First-principles data

r2SCAN meta-GGA predicts that Sr5GeP2 [C2/c] has a net spin moment of 0.0 μB/atom.
r2SCAN meta-GGA gives orthorhombic InOsO4 [Pnc2] a density of 8.73 g/cm³, a formation energy with respect to competing phases of 22 meV per atom and a cohesion energy of 5.03 eV/atom.
DFT (PBEsol) predicts that rhombohedral Sr7LaGe2V6O24 [R-3m] has an elastic shear modulus of 115 GPa and a Young's modulus (Y) of 287 GPa.
a test of r2SCAN+U's magnetic order (no splitting calculated) predicts that triclinic Li4CrNbW2O12 [P1] has a mean altermagnetic spin-splitting energy calculated with the HSE06 hybrid functional of 0.000 eV.
r2SCAN+rVV10 predicts that tetragonal AgCrVSe4 [P4_122] has an average volume per atom of 21 A^3/atom.
r2SCAN+U gives TiSi2O5 [Immm] a density of 2.80 g/cm³ and a formation energy with respect to competing phases of 180 meV per atom.
r2SCAN+rVV10 gives Li2HgSnTe4 [Pmn21] a net spin moment of 0.0 μB/atom.
r2SCAN meta-GGA predicts that La2ZrO5 [P21/c] has an enthalpy of formation of -3.7 eV/atom.
r2SCAN meta-GGA predicts that the (010) surface of CdBeSe2 [Pna21] has a valence band maximum below the vacuum level of 6.1 eV.
r2SCAN meta-GGA gives monoclinic CoSi [P2_1/c] (treated as non-magnetic) an enthalpy of formation of -0.5 eV/atom. When CoSi (P213) is measured, the formation enthalpy is -100 kJ/mol (298 K).
a search for other structures (r2SCAN, from learned potentials' guesses) gives ThZr3Pt4 [Pmm2] an energy difference E(lowest other structure found) − E(crystal) of -15 meV per atom.
r2SCAN meta-GGA predicts that the (0001) facet of hexagonal MnIr4Ga [P-6m2] has a vacuum work function of 4.8 eV.
r2SCAN meta-GGA predicts that orthorhombic YCo4Al [Cmmm] has a net spin moment of 0.0 μB/atom. In the lab, YCo4Al (alloy, P6/mmm) shows a saturation moment per atom of 0.7 μB (4 K, magnetisation to 9 T).
r2SCAN+rVV10 predicts that tetragonal YCF7 [I4/mcm] has an average volume per atom of 11 A^3/atom.
r2SCAN meta-GGA predicts that the (010) facet of orthorhombic Cu8O11 [Fdd2] has a vacuum work function of 5.8 eV.
r2SCAN+U+rVV10 predicts that TaVI6 [P42/m] has a density of 5.40 g/cm³.
r2SCAN meta-GGA gives monoclinic ordered Mn2Ga0.5Al2.5 [C2/m] an incompressibility of 92 GPa.
r2SCAN meta-GGA predicts that the (11-22) facet of hexagonal YFe3Co2 [P6/mmm] has a γ_surf of 2.2 J/m^2.
the learned potential PET-MAD, at its own relaxed structure and not DFT's predicts that trigonal Al2SiC2 [P3m1] has a MLIP-relaxed volume of 11.94 A^3/atom, a MLFF-predicted E_form after MLFF relaxation of -0.127 eV/atom and a formation energy with respect to competing phases, with relaxations and energies from the same ML interatomic potential of 86 meV per atom.
r2SCAN meta-GGA gives Mo4Fe4AlSi3 [Pm] a density of 7.48 g/cm³, a cohesion energy of 5.13 eV/atom and a density of states at the Fermi level of 0.565 per eV per atom.
r2SCAN meta-GGA gives monoclinic SrSc2TiS6 [Cm] (treated as non-magnetic) a density of 3.28 g/cm³ and a cohesion energy of 5.21 eV/atom.
r2SCAN with spin-orbit coupling in second variation gives Fe9C2 [P321] an orbital moment mL of the most magnetic atom calculated with r²SCAN of 0.067 μB.
r2SCAN meta-GGA predicts that cobalt pentlandite (Co9S8) has an elastic shear modulus of 72 GPa and a Young's modulus (Y) of 179 GPa.
r2SCAN meta-GGA gives orthorhombic Mo4Si [Pccm] a density of 9.22 g/cm³, a formation energy with respect to competing phases of 33 meV per atom, a cohesion energy of 5.67 eV/atom and a density of states at the Fermi level of 0.47 per eV per atom.
r2SCAN meta-GGA predicts that monoclinic MgNiTi4N6 [C2/m] (remark: the magnetic order is undecided) has a highest magnetic moment on any atom of 0.73 μB, a saturation magnetization of 0.06 T, a modulus of the electron spin polarization P(EF) of 13 % and an energy change from FM to the most stable non-FM ordering of 0.0 meV per magnetic atom.
r2SCAN meta-GGA gives orthorhombic BaCu5As3 [Cmcm] an incompressibility of 91 GPa.
r2SCAN+rVV10 gives cubic PtSn2 [Pa-3] (treated as non-magnetic) an average volume per atom of 23 A^3/atom. Measurements on PtSn2 (Fm-3m) find a volume of 22.25 Å³/atom (diffraction).
r2SCAN+U predicts that Cu3Re4O12 [Im-3] has a density of 9.14 g/cm³, a formation energy with respect to competing phases of 145 meV per atom and a density of states at the Fermi level of 0.24 per eV per atom.
r2SCAN+rVV10 gives hexagonal Nb2SeS2 [P6_322] a density of 5.71 g/cm³, a formation energy with respect to competing phases of 12 meV per atom and a cohesion energy of 5.73 eV/atom.
r2SCAN meta-GGA gives LiMn4Ru2Pt4Cu [P4/mmm] a density of 12.71 g/cm³, a formation energy with respect to competing phases of 243 meV per atom, a cohesion energy of 4.76 eV/atom and a density of states at the Fermi level of 0.63 per eV per atom.
r2SCAN meta-GGA gives monoclinic Pb2RhOsO6 [C2/m] a highest magnetic moment on any atom of 1.17 μB, a saturation magnetization of 0.00 T and an energy change from FM to the most stable non-FM ordering of -15 meV per magnetic atom.
r2SCAN meta-GGA gives rhombohedral Ga2V4S7 [R3m] an enthalpy of formation of -1.1 eV/atom.